At the r2SCAN level, cubic Fe4 Gd1 Sc1 (F-43m) (under 12 GPa pressure) (remark: not the ground state) shows an electronic DOS in a window of about ±0.2 eV centered on the Fermi energy of 0.896 states/eV per atom, a spin polarization around the Fermi energy of -43.65 % and a highest spin moment of any atom of 6.554 μB.
According to PET-MAD-S 1.6 (machine-learned potential), CrSi2 (P6422) (+1.2% uniaxial strain along [0001]) (remark: without LO-TO splitting) has a top zone-centre optical mode of 460 cm⁻¹. When CrSi2 (P6222) is measured, the highest zone-centre phonon is 456 cm⁻¹ (the highest Raman-active mode, at 295 K, by Raman spectroscopy, on a single crystal).
At the PBEsol level, cubic Na2 Nb1 O6 V1 (Fm-3m) shows a Poisson's ratio (Voigt–Reuss–Hill average) of 0.287, an isotropic aggregate VP of 8.755 km s⁻¹, an isotropic aggregate VS of 4.787 km s⁻¹ and a θD from the mean sound velocity of 710.0 K.
According to PBE+U, monoclinic Ba1 Co1 Mn2 O6 (C2/m) has a formation enthalpy of -2.0 eV atom⁻¹.
According to LDA, TaNbW2S8 (Cmmm) has a maximum first-shell bond length around tungsten of 2.437 Å.
At the PET-MAD-S 1.6 (machine-learned potential) level, Ti3Pb (P63/mmc) shows an average volume per atom of 19 A^3/atom.
According to WC, ilmenite zinc metastannate (under biaxial strain of +0.5% in the (0001) plane) has a calculated minimum vertical band gap of 1.446 eV. Experiment gives unstrained ZnSnO3 (R-3) a band gap of 3.7 eV (powder, optical absorption).
According to r2SCAN, rhombohedral As4 Cd1 In4 Se1 (R3m) has a formation enthalpy of -0.5 eV atom⁻¹.
At the r2SCAN level, monoclinic Al4 Ga4 N1 P7 (Cm) (remark: doubtful: it includes the strain energy of another functional's geometry) shows a formation enthalpy of -0.6 eV atom⁻¹.
At the PBE level, dolomite-type SrB₂SnO₆ (R-3) shows an εs of 10.
At the PBE level, Mn2SO4 (P2/c) (on the lattice of Zn2SO4) (remark: doubtful) shows an electronic DOS in a window of about ±0.4 eV centered on the Fermi energy of 0.127 states/eV per atom and a spin polarization around the Fermi energy of -52.34 %.
According to PBEsol, monoclinic Al1 In1 N2 (Cm) (-2.25% uniaxial strain parallel to [010]) has a ΔE vs. the undeformed cell of 4.669 meV per atom and a uniaxial tensile stress (negative in compression) of -5.136 GPa.
At the rev-vdW-DF2 level, trigonal Mo1 Se1 Te3 W1 (P3m1) ([11-20], [1-100] shear strain component = +2.25%) shows a ΔE vs. the undeformed cell of 2.114 meV per atom and a τ of 1.252 GPa.
At the LDA level, monoclinic Si4 Ta1 V1 (P2) shows a formation enthalpy of -0.5 eV atom⁻¹.
According to GLLB-SC, orthorhombic ZnSiO₃ (zinc metasilicate) (Imm2) has a CBM effective mass of 0.39 m_0.
At the PBEsol level, tetragonal Fe2 Si2 Zr1 (I4/mmm) (under biaxial strain of -1.2% in the (001) plane) shows a lattice parameter a of 3.762 Å, a lattice constant c of 9.438 Å, a crystal density of 6.443 g/cm³, a mean nearest-neighbor separation of 2.357 Å, a d_min(Fe–first shell) of 2.219 Å and a maximum first-shell bond length around iron of 2.219 Å.
According to r2SCAN, trigonal C6 Pb1 Si5 (P31m) (remark: without LO-TO splitting) has a top zone-centre optical mode of 895 cm⁻¹.
According to PBE, NbN (Fm-3m) (remark: doubtful) has an electronic DOS in a window of about ±0.2 eV centered on the Fermi energy of 0.452 states/eV per atom.
At the MACE-MPA-0 (machine-learned potential) level, Re3Ru5 (Pmm2) shows a GH of 179.3 GPa and a Hill Young's modulus EH of 461.0 GPa.
According to GFN1-xTB (tight binding), trigonal Al1 Ga3 In2 N6 (P3m1) (under biaxial strain of +0.8% in the (11-20) plane) has an average volume per atom of 14 A^3/atom.
At the r2SCAN level, monoclinic Lu1 O7 Sc1 Si2 (C2/m) (67% unlike-species pairs, C2 ordering) shows a formation enthalpy of -3.5 eV atom⁻¹.
At the PBE level, calcium carbide-I (I4/mmm) shows an average volume per atom of 16 A^3/atom. In experiments on CaC2 (P-1), the volume is 16.32 Å³/atom (diffraction).
At the GLLB-SC level, CdZn3SSe3 (R3m) shows a directionally averaged hole effective mass (harmonic mean) of 0.307 m_0.
At the PBE level, hexagonal magnesium diboride (+4.5% uniaxial strain parallel to [1-100]) shows a D(EF) of 0.234 states/eV per atom, a Fermi-surface average of vF of 8.503 10⁵ m/s, a ΔE vs. the undeformed cell of 23.04 meV per atom and a uniaxial tensile stress (negative in compression) of 16.99 GPa.
According to PBEsol, tetragonal CrN (chromium nitride) (I4/mmm) (under 10 GPa pressure) (remark: doubtful) has an electronic DOS in a window of about ±0.4 eV centered on the Fermi energy of 0.606 states/eV per atom.
At the HSE06 level, tetragonal Cd4 Hg1 Se5 (I-4m2) (under biaxial strain of +1% in the (100) plane) shows a calculated minimum vertical band gap of 1.048 eV.
At the PBEsol level, BaCaTi2O6 (Fm-3m) (-0.75% biaxial strain in the (111) plane) (remark: doubtful: the result may have an error that comes from the set-up or the analysis) shows a CBM effective mass of 0.55 m_0.
According to PBEsol, monoclinic In1 N5 Sc3 Y1 (Cm) (under biaxial strain of -1.5% in the (010) plane) has a directionally averaged hole effective mass (harmonic mean) of 0.569 m_0, a ΔE vs. the undeformed cell of 7.668 meV per atom and a mean in-plane normal stress in the tension-positive convention of -6.686 GPa.
At the r2SCAN+rVV10 level, PtNiAl (P3m1) shows a calculated bandgap energy of 0.0 eV.
According to r2SCAN, monoclinic N4 O4 Ta3 V1 (Cm) (+1.5% uniaxial strain parallel to [010]) has a lattice parameter a of 12.78 Å, a lattice parameter b of 3.914 Å, a lattice constant c of 6.567 Å, a crystal density of 7.551 g/cm³, a mean nearest-neighbor separation of 1.899 Å and a d_min(Ta–first shell) of 1.867 Å.
At the PBEsol level, monoclinic Al1 Cu2 Ga1 O4 (P2/m) (using the Cu₂InAlO₄ cell parameters) (remark: without LO-TO splitting) shows a top zone-centre optical mode of 656 cm⁻¹.
According to PET-OMat-S (machine-learned potential), monoclinic Mo1 O8 Ta2 V1 (Cm) (under biaxial strain of +1% in the (001) plane) has an average volume per atom of 14 A^3/atom.